{"compound": "Ta4B3", "space_group": "Pmmn", "method": "r²SCAN", "volume [Å³/atom]": 12.2}
{"compound": "KCuTe (potassium copper telluride)", "space_group": "P6_3/mmc, No. 194", "system": "temperature: 300", "method": "r2SCAN+rVV10", "lattice thermal conductivity along c at 300 K by the Boltzmann equation in r2SCAN [W/(m K)]": 1.27}
{"compound": "B20 NiSi", "method": "r²SCAN", "shear modulus [GPa]": 46, "Young's modulus [GPa]": 128, "expt.": "NiSi (Pnma): Young's modulus 132 GPa (average for polycrystalline thin film)"}
{"compound": "BiPb3Pd5CoSe4", "space_group": "P1, No. 1", "method": "r²SCAN", "remark": "the magnetic order is undecided", "largest atomic moment [μB]": 1.73, "magnetisation [T]": 0.07, "size of the spin polarisation at Fermi level [%]": 13, "lead of parallel spins over the best other order [meV per magnetic atom]": 0.4}
{"compound": "GaZr3N5", "space_group": "Cm", "method": "r²SCAN", "formation energy [eV/atom]": -1.50}
{"compound": "Ni3CuCd4Zn4 intermetallic", "space_group": "Pm, No. 6", "method": "r2SCAN+rVV10", "magnetic moment [μB/atom]": 0.00}
{"compound": "K3BiCd2O6 (potassium bismuth cadmium oxide)", "space_group": "C2/m, No. 12", "method": "r2SCAN+rVV10", "shear modulus [GPa]": 43, "Young's modulus [GPa]": 111}
{"compound": "ZnMnCrTe3 (zinc manganese chromium telluride)", "space_group": "I4mm, No. 107", "method": "r2SCAN+rVV10", "formation energy [eV/atom]": -0.36}
{"compound": "CoCO3F", "space_group": "P-1, No. 2", "method": "r2SCAN+U+rVV10", "density [g/cm³]": 3.34, "energy above competing phases [meV/atom]": 19}
{"compound": "AlMo4N8 (aluminum molybdenum nitride)", "space_group": "P-1, No. 2", "system": "nonmagnetic calculation", "method": "r²SCAN", "density [g/cm³]": 5.22, "cohesive energy [eV/atom]": 5.43}
{"compound": "Cu3Te4Cl4", "space_group": "Cmce", "method": "r2SCAN+rVV10", "formation energy [eV/atom]": -0.45}
{"compound": "MoMn2C (molybdenum manganese carbide)", "space_group": "C222_1, No. 20", "system": "double counting: fixed, bands: r2scan, kelvin: 600", "method": "r2SCAN+DMFT at 600 K with a fixed double counting", "magnetic ions' share of the states at the poorer edge of the gap by DMFT, taken as 0 if there is no gap or a wide band sets it [%]": 0.00}
{"compound": "Mn4Fe3S7 (manganese iron sulfide)", "space_group": "Pmmn, No. 59", "method": "PBEsol", "formation energy [eV/atom]": -0.54}
{"compound": "SnOS", "space_group": "R-3m, No. 166", "method": "r2SCAN+rVV10", "magnetic moment [μB/atom]": 0.00}
{"compound": "Rh3V2O10 (rhodium vanadium oxide)", "space_group": "P2_1/c, No. 14", "method": "r²SCAN", "density [g/cm³]": 6.23, "cohesive energy [eV/atom]": 5.25, "states at Fermi level [per eV per atom]": 0.338}
{"compound": "Mn3Rh4Ge (manganese rhodium germanide)", "space_group": "R-3m, No. 166", "method": "r²SCAN", "shear modulus [GPa]": 80, "Young's modulus [GPa]": 207}
{"compound": "SiO2", "space_group": "P213", "method": "r2SCAN0", "volume [Å³/atom]": 15.0, "expt.": "volume 15.29 Å³/atom (diffraction)"}
{"compound": "Pb3S (lead sulfide)", "space_group": "P6_3/mcm, No. 193", "method": "r2SCAN+rVV10", "formation energy [eV/atom]": -0.01}
{"compound": "CoBe2H5 (cobalt beryllium hydride)", "space_group": "I4, No. 79", "method": "r²SCAN", "formation energy [eV/atom]": 0.13}
{"compound": "Co2NbTe6 (cobalt niobium telluride)", "space_group": "P6_3/mmc, No. 194", "method": "r²SCAN", "remark": "the magnetic order is undecided", "magnetic moment [μB/atom]": 0.08}
{"compound": "V4CrRh intermetallic", "space_group": "P6_3/mmc, No. 194", "method": "r²SCAN", "density [g/cm³]": 7.55, "energy above competing phases [meV/atom]": 318, "cohesive energy [eV/atom]": 4.54, "states at Fermi level [per eV per atom]": 0.91}
{"compound": "Rb2BaTe2O8", "space_group": "R-3m", "method": "r²SCAN", "shear modulus [GPa]": 16, "Young's modulus [GPa]": 41}
{"compound": "rhombohedral AlLaO3", "method": "HSE06", "calculated band gap [eV]": 5.32, "expt.": "band gap 5.6 eV (perovskite)"}
{"compound": "Mn2IrGa intermetallic", "space_group": "I-4m2, No. 119", "method": "r²SCAN", "magnetisation μ0M in r2SCAN [T]": 0.01}